(0001)-oriented beta-silicon nitride surface, 4.4 Å film by DFT (PBE) (remark: doubtful: it includes the strain energy of another functional's geometry) → surface energy σ 2.8 J/m²; vs experimental value: Si3N4 (phase not stated): mean surface energy = 1.8 J/m² (clean powder surface)
(112̄0)-oriented GaAl₂P₃ surface (P3m1), 9.6 Å film by DFT-LDA → CBM depth below vacuum 4.9 eV
In₈Al₃GaP₁₂ (P1) by DFT (PBEsol) → direction-averaged hole mass mh (harmonic mean) 0.194 m_e, ΔH_mix relative to In₂GaP₃ (Cm) and In₂AlP₃ (Cm) 0.183 meV atom⁻¹
(0 1 0)-oriented nickel monosilicide surface (Pmmn), 11.4 Å film by vdW-DF2 → vacuum work function 4.9 eV; vs experimental value: NiSi (Pnma): work function = 4.82 eV
KRb₂Au₃Sb₂ (R3̄m) by DFT-LDA → C33 63.03 GPa, C44 9.34 GPa, highest Γ-point phonon frequency of the simulation cell 212.3 cm⁻¹, ΔH_mix relative to Rb₃Au₃Sb₂ (R3̄m) and K₃Au₃Sb₂ (R3̄m) 22.08 meV atom⁻¹, ν_VRH 0.339, polycrystalline P-wave velocity 2.544 km s⁻¹
In₄Ga₂Se₅S, v_Se⁰ defect (site 4 of 5) in a sheet, 36-atom cell by DFT (PBEsol) → thickness d from the bottommost to the topmost atom 5.327 angstrom, average outward relaxation of the first-neighbor shell around the defect -0.260 angstrom, maximum atomic displacement in the host lattice 0.404 angstrom
CuPt-ordered InAlP2 (R3m), neutral P vacancy (next to 3 Al and 1 In), 28-atom cell by DFT (PBE) → theoretical largest energy gap near the Fermi level 0.898 eV, theoretical occupied-unoccupied gap 0.000 eV; vs experimental value: Al0.5In0.5P (alloy, F-43m): smallest direct gap = 2.69 eV (film, 5 K)
BaTiO3 (Amm2) by r2SCAN+rVV10 → V/N 13 Å^3/atom; vs experimental value: volume = 12.87 Å³/atom (diffraction)
(1 0 1)-oriented CuAl2-type Zr₂Rh surface, 10.5 Å film by DFT (PBEsol) → theoretical band gap Eg 0.0 eV; vs experimental value: bulk Zr2Rh (I4/mcm): band gap = 0 eV (a metal, no gap)
(0 0 1)-oriented mercury surface (Im3̄m), 9.4 Å film by WC (remark: doubtful: it includes the strain energy of another functional's geometry) → surface energy σ 0.4 J/m²
GaAlB2N4 (P3m1), (11-20) surface, 7.2 Å film by DFT (PBE) → theoretical band gap Eg 2.1 eV
Sc₂GaN₃ (P3̄m1) by PBE+D2 → theoretical largest energy gap near the Fermi level 0.805 eV, theoretical occupied-unoccupied gap 0.805 eV